First-principles data

trigonal Ga3NAs2 (P3m1), uniaxial [0001] strain of +1%; DFT (PBE); calculated band gap 0.00 eV
orthorhombic ordered TlCl0.75Br0.25 (Pmmm); DFT (r2SCAN); calculated band gap 1.94 eV
orthorhombic VOCl (vanadium(III) oxychloride) (Pmmn); r²SCAN+D3(BJ); calculated band gap 0.17 eV; vs experiment: band gap = 2.1 eV
rhombohedral SnCdTe2 (R-3m), under 3 GPa; r²SCAN+D3(BJ); calculated band gap 0.00 eV
orthorhombic KTaO3 (potassium tantalate) (Cmcm); HSE06@PBE; calculated band gap 5.86 eV; vs experiment: KTaO3 (perovskite, Pm-3m): band gap = 3.5 eV
A15 Mo3Ga (Pm-3n), (110)-plane biaxial strain: +2.4%; DFT (PBE); calculated band gap 0.00 eV; vs experiment: unstrained Mo3Ga (A15, Pm-3n): band gap = 0 eV (a metal, no gap)
rhombohedral As2FeGaO6 (R3), cell parameters taken from Sb2FeGaO6; DFT (PBEsol); calculated band gap 0.49 eV
InAl3O6 (R-3); PBEsol+D3(BJ); calculated band gap 3.77 eV
zinc-blende ZnS (F-43m), +1% biaxial strain in the (001) plane, other dimensions held; HSE06@PBE; calculated band gap 3.28 eV; vs experiment: unstrained ZnS (β, F-43m): band gap = 3.6 eV (0 K)
tetragonal ZnSnO2 (P4mm); r²SCAN+rVV10; calculated band gap 1.70 eV
B3P2As (I-4m2), +1% uniaxial strain along [100]; GW (G₀W₀@PBE); calculated band gap 1.72 eV
GeSb2Se2Te2, two-dimensional (2D) nanosheet; HSE06@PBE; calculated band gap 0.86 eV
orthorhombic ordered InP0.75Sb0.25 (Amm2); SCAN; calculated band gap 0.00 eV
MoSe2, sheet; hybrid DFT (HSE06); calculated band gap 1.90 eV
MgZnTe2 (P3m1), +2% biaxial strain in the (0001) plane; hybrid DFT (HSE06); calculated band gap 1.90 eV
PF5 (P63/mmc), +4.5% shear strain between [1-100] and [0001]; PBEsol+D3(BJ); calculated band gap 7.09 eV
tetragonal ordered Ge0.5Si2.5N4 (I-4), +4.5% biaxial strain in (100), no Poisson relaxation; DFT (PBEsol); calculated band gap 2.78 eV
orthorhombic LiScMn2O4 (Pmmm); DFT (PBE); calculated band gap 0.00 eV
trigonal BaSb2O6 (barium antimonate) (P-31m), (0001)-plane biaxial strain: +2.4%; GW (G₀W₀@PBE); calculated band gap 4.17 eV
orthorhombic ZrGeO4 (zirconium germanate) (Cmmm), under 6 GPa; DFT (PBEsol); calculated band gap 1.45 eV
CsCl-type PdAl; revPBE; calculated band gap 0.00 eV
rock-salt AgBr (Fm-3m), +0.5% biaxial strain in the (111) plane; GW (G₀W₀@LDA); calculated band gap 1.86 eV; vs experiment: unstrained AgBr (rock-salt, Fm-3m): band gap = 2.7 eV
cubic Cs3Bi (cesium bismuthide) (Fm-3m), under 2 GPa; GW (G₀W₀@PBE); calculated band gap 1.47 eV; vs experiment: Cs3Bi (phase not stated) at ambient pressure: band gap = 0.55 eV
willemite-II Si3N4 (I-43d), +1.12% shear strain between [001] and [110]; HSE06@PBE; calculated band gap 5.45 eV; vs experiment: unstrained Si3N4 (amorphous): band gap = 5.0 eV (stoichiometric)
B1 strontium telluride, uniaxial [111] strain of +1%; PBE0@PBE; calculated band gap 3.20 eV; vs experiment: unstrained SrTe (Fm-3m): smallest direct gap = 3.6 eV (optical spectroscopy)
trigonal ordered In0.25Ga0.75Te0.25Se0.75 (P3m1), +1.5% biaxial strain in (0001), no Poisson relaxation; PBE0; calculated band gap 1.54 eV
rhombohedral ordered Sn0.25Ge0.75 (R3m), (11-20)-plane biaxial strain: +2%; PBE+D3(BJ); calculated band gap 0.00 eV
2H-tungsten diselenide; HSE03; calculated band gap 1.18 eV; vs experiment: band gap = 1.2 eV (n-type)
RbO3Cl (R3m), on the lattice of RbO3Br; HSE06@PBE; calculated band gap 7.05 eV
orthorhombic NaOH (sodium hydroxide) (Pbcm), (010)-plane biaxial strain: +1.5%; HSE06@PBE; calculated band gap 5.11 eV
NbNi (R-3m); DFT (PBE); calculated band gap 0.00 eV
monoclinic ordered Sn0.25Ge0.75Se (Pm), (001)-plane biaxial strain: +0.75%; rev-vdW-DF2; calculated band gap 0.73 eV